{"compound": "ordered Mg0.5Cd0.5Te", "space_group": "P3m1", "system": "+3% uniaxial strain along [11-20]", "method": "PET-MAD-S 1.6 (machine-learned potential)", "volume per atom [Å^3/atom]": 35}
{"compound": "SiO2 (silicon dioxide)", "space_group": "P3121", "system": "+3.6% biaxial strain in the (0001) plane", "experimental value": "unstrained SiO2 (P3121): volume = 12.58 Å³/atom (diffraction)", "method": "r²SCAN", "volume per atom [Å^3/atom]": 13}